Calculated properties

- NbVN2 in P-6m2: DFT (PBE) mean atomic volume 9.8 A^3/atom
- RuPtAgGa in F-43m, no. 216: PET-OMAD-S (machine-learned potential) polycrystalline shear modulus in the Voigt-Reuss-Hill approximation 47.12 GPa, modulus of elasticity (Hill average) 130.9 GPa, c11 232.7 GPa, c12 180.3 GPa, c44 69.81 GPa, Poisson's ratio (Voigt–Reuss–Hill average) 0.390
- wurtzite beryllium monosulfide in P63mc, no. 186: DFT (PBEsol) orientationally averaged effective hole mass (harmonic average) 0.573 m0, polycrystalline shear modulus in the Voigt-Reuss-Hill approximation 65.11 GPa, modulus of elasticity (Hill average) 159.7 GPa, c11 191.0 GPa, c12 57.65 GPa
- CrB-type nickel monoboride: r2SCAN meta-GGA mean atomic volume 7.9 A^3/atom [observed: volume = 8.02 Å³/atom (diffraction)]
- Hg2ZnTe3 in I-4m2, no. 119: DFT (PBEsol) calculated bandgap energy 0.00 eV
- w-boron monoarsenide: revPBE+D3(BJ) calculated min. direct gap 2.289 eV [observed: BAs (F-43m): smallest direct gap = 4.12 eV (298 K, ellipsometry)]
- copper scandium oxide in P63/mmc, no. 194, cell parameters taken from CuInO2: DFT (PBE) calculated bandgap energy 2.24 eV [observed: unstrained CuScO2 (phase not stated): optical gap = 3.3 eV]
- cadmium monosulfide in P63/mmc, no. 194: DFT (PBE) mean atomic volume 21.0 A^3/atom [observed: CdS (F-43m): volume = 24.81 Å³/atom (diffraction)]
- RuB2-type osmium diboride: DFT-LDA average DOS within approximately ±0.4 eV of the Fermi level 0.221 states/eV per atom
- SbAlN2 in R-3m, no. 166: DFT (PBEsol) (remark: without LO-TO splitting) highest phonon wavenumber at q = 0 (without LO–TO splitting) 523 cm-1
- fluorite-type PtAl2 in Fm-3m, +2.4% biaxial strain in the (110) plane: EAM (force field) mean atomic volume 16.9 A^3/atom [observed: unstrained PtAl2 (Fm-3m): volume = 17.20 Å³/atom (diffraction)]
- HfAu2Ga in Fm-3m, no. 225: PET-OMAD-S (machine-learned potential) c11 139.8 GPa, c12 142.7 GPa, c44 25.29 GPa